Computed values

crystal; space group; system; method; result; experimental value
SnSiGe₂; R3m; Sn-site Ga, substituted fraction x = 1/7; PBEsol; "cell parameter a 4.080 Å; cell parameter along the c axis 20.30 Å; average distance from the impurity site to the 4 nearest atoms 2.440 Å; ΔV/V (per-atom volumes) -1.802 %"; -
Si-I; -; -; r2SCAN; computed band gap 0.79 eV; band gap = 1.12 eV (diamond cubic, 300 K, absorptance spectroscopy with Tauc analysis)
TaGeSi; I4mm; -; PBE; atomic volume 15.6 Å³ per atom; -
(1 0 0) orthorhombic ZnSiN₂ surface; -; 5.3 Å thick film; PBE; "mean nearest-neighbour (NN) spacing 1.729 Å; vertical distance between the film's topmost and bottommost nuclei 3.681 Å; minimum atomic pair distance r_min 1.660 Å"; -
In₃AsSb₂; Cm; As-site Te, substituted fraction x = 1/5; PET-OMat-S (machine-learned potential); energy of substitution -0.23 eV; -
TaW2; Fmmm; (001) surface, 6.8 Å film; PBE; workfunction 4.86 eV; -
TlPb; R3̄m; Tl-site Ga, 6.25% Ga doping; LDA; "cell parameter a 3.401 Å; cell parameter along the c axis 16.74 Å; average distance from the impurity site to the 12 nearest atoms 3.353 Å; ΔV/V (per-atom volumes) -0.927 %"; -
(0 1 0) W₆C₅ surface; C2/m; 9.1 Å thick film; PBEsol; workfunction 4.78 eV; -